Simulation summary

Mo₂IrB₂ [Pnnm] / r2SCAN meta-GGA / net spin moment: 0.00 μB/atom
Cu3Si [P63/mmc], interstitial B / r2SCAN meta-GGA / B binding energy (one added atom): -2.23 eV / effective volume of one added boron atom: 10.7 Å^3 / Δμ_tot of the cell upon incorporation of a single B atom: 0.00 μB
BaAu₂ [P6/mmm] / r2SCAN meta-GGA / V/N: 28.4 Å³/atom [experiment: volume = 27.44 Å³/atom (diffraction)]
Ba2CoSi2O7 [P-421m] / r2SCANh / V/N: 15.2 Å³/atom [experiment: volume = 14.85 Å³/atom (293 K, diffraction)]
Hf₄BN₂ (1 0 1) [C2/m] / r2SCAN meta-GGA / E_vac − E_F: 3.56 eV
NaPrSe2 [R-3m] / r2SCAN+rVV10 / V/N: 27.3 Å³/atom
Nb₂MoO₆ [P4₂/mnm] / r2SCAN+rVV10, without spin-orbit coupling, over all directions / electron effective mass: 1.02 m_e
Heusler AgAuZn₂ (1 1 0) / RPBE / H adsorption energy (RPBE): 0.28 eV / CH₃ adsorption energy using the revised PBE functional of Hammer, Hansen and Nørskov: 1.23 eV / relative adsorption energy E_ad(H) − E_ad(CH₃) at the RPBE level: -0.95 eV